Simulation summary

MACE-MPA-0 (machine-learned potential) gives Ag4IrPtNi2Al8 (Fmm2) a volume per atom of 15.2 Å³ per atom.

PBEsol gives CoNiZnO4 (Imma) a volume per atom of 9.5 Å³ per atom.

PET-OMAD-S (machine-learned potential) predicts that SeO2 (Fdd2) has a volume per atom of 13.9 Å³ per atom. In the lab, SeO2 (P42/mbc) shows a volume of 14.58 Å³/atom (139 K, diffraction).

r2SCAN+rVV10 gives SnS₂O₈ (C2/m, monoclinic) (at a pressure of 3 GPa) a volume per atom of 11.5 Å³ per atom.

MACE-MPA-0 (machine-learned potential) predicts that KCuZnO₂ (C2/m, monoclinic) has a volume per atom of 16.4 Å³ per atom.

r2SCAN+D3(BJ)-ATM gives CH₈AsN₃O₄ (P2₁/c, monoclinic) (at a pressure of 8 GPa) a volume per atom of 7.3 Å³ per atom. Experiment gives CH8AsN3O4 (P21/c) at ambient pressure a volume of 9.58 Å³/atom (295 K, diffraction).

SG4 gives Cu₃Rh (P6₃/mmc, hexagonal) a volume per atom of 12.0 Å³ per atom.

MS-B86bl gives AlGa₃N₄ (Pmm2, orthorhombic) (remark: doubtful: the cell isn't fully relaxed) a volume per atom of 11.3 Å³ per atom.

r2SCAN gives Cs₂BaCdAs₂ (C2, monoclinic) a volume per atom of 39.4 Å³ per atom.

PBEsol predicts that CoNi₂InSb (P6̄m2, hexagonal) (uniaxial strain ∥ [11̄00]: -0.75%) has a volume per atom of 15.0 Å³ per atom.

PET-OMat-S (machine-learned potential) gives SrAu2Ga2 (P4/nmm) (at 1 GPa) a volume per atom of 21.9 Å³ per atom.

rev-vdW-DF2 predicts that SnY₄S₇ (P3̄m1, trigonal) (at a pressure of 0.5 GPa) has a volume per atom of 24.8 Å³ per atom.